## NaLiMnO2 [I212121]
GGA-PBEsol results
cell volume per atom: 11.3 A^3/atom

## KZnAuS2 [Cmme]
r²SCAN+rVV10 results
cell volume per atom: 23.5 A^3/atom

## O3-sodium cobalt oxide
r²SCAN+rVV10 results
cell volume per atom: 9.2 A^3/atom

## SrRuSbO6 [P-31m]
r²SCAN results
cell volume per atom: 14.1 A^3/atom

## Hf2WO7 [C2]
GGA-PBE results
cell volume per atom: 12.7 A^3/atom

## iron oxyhydroxide [Pm]
r²SCAN+rVV10 results
cell volume per atom: 9.2 A^3/atom
lab value: FeO(OH) (Cmc21): volume 9.32 Å³/atom (diffraction)

## Ca2FeIrO6 [C2/m]
r²SCAN results
cell volume per atom: 11.4 A^3/atom

## potassium metathioborate [I-42d]
HSEsol results
cell volume per atom: 18.2 A^3/atom
lab value: KBS2 (R-3c): volume 24.41 Å³/atom (diffraction)

## sodium hexafluorochromate(III) [P-31c]
r²SCAN+U results
cell volume per atom: 13.4 A^3/atom
lab value: Na3CrF6 (P21/c): volume 12.39 Å³/atom (diffraction)

## CdGaS2Cl [P3m1]
vdW-DF-cx results
cell volume per atom: 22.3 A^3/atom

## RuSbAs [P21/c]
r²SCAN results
cell volume per atom: 19.1 A^3/atom

## Li3Cu2ZnIn2 [I-4m2]
r²SCAN results
cell volume per atom: 15.6 A^3/atom

## AgMn2O4 [Imma]
r²SCAN+U results
cell volume per atom: 11.6 A^3/atom

## tetragonal potassium bifluoride
r²SCAN results
cell volume per atom: 13.3 A^3/atom
lab value: volume 13.68 Å³/atom (diffraction)

## magnesium tetraphosphide [P21/c]
r²SCAN+rVV10 results
cell volume per atom: 19.5 A^3/atom
lab value: volume 19.46 Å³/atom (diffraction)

## TiFeBe4 [P-3m1]
r²SCAN results
cell volume per atom: 9.8 A^3/atom

## ThPb [Pnma]
r²SCAN results
cell volume per atom: 31.8 A^3/atom
lab value: ThPb (I41/amd): volume 29.15 Å³/atom (diffraction)

## AuTeI [P21/c]
r²SCAN+rVV10 results
cell volume per atom: 32.8 A^3/atom
lab value: volume 32.36 Å³/atom (diffraction)

## KLiMg2P2 [P4/nmm]
r²SCANh results
cell volume per atom: 21.5 A^3/atom

## Gd2Re3Ru [P63/mmc]
r²SCAN results
cell volume per atom: 18.6 A^3/atom

## BaReO3Cl3 [P1]
r²SCAN results
cell volume per atom: 23.0 A^3/atom

## CeCo2Ni3 [P6/mmm], no spin
r²SCAN results
cell volume per atom: 13.1 A^3/atom

## RbBiFe2O5 [P2/c]
r²SCAN+rVV10 results
cell volume per atom: 14.9 A^3/atom

## NaYb4LuO6 [C2/m]
r²SCAN results
cell volume per atom: 13.4 A^3/atom

## CoHf2SbTe2 [R3m]
r²SCAN+rVV10 results
cell volume per atom: 25.3 A^3/atom

## RbKPb2S3 [Cc]
r²SCAN+rVV10 results
cell volume per atom: 32.6 A^3/atom

## KLiBeCl4 [Ama2]
GGA-PBE results
cell volume per atom: 25.8 A^3/atom

## CoPd2Be3 [P4/mmm]
r²SCAN results
cell volume per atom: 10.2 A^3/atom

## Cs3Rh8Te8 [C2/m]
GGA-PBE results
cell volume per atom: 29.4 A^3/atom

## Mg3Mo2B6 [Cmmm]
r²SCAN results
cell volume per atom: 10.4 A^3/atom

## PdBi [R-3m]
GGA-PBE results
cell volume per atom: 24.7 A^3/atom
lab value: PdBi (P63/mmc): volume 22.04 Å³/atom (diffraction)

## MgBePH [P3m1]
r²SCAN+rVV10 results
cell volume per atom: 12.0 A^3/atom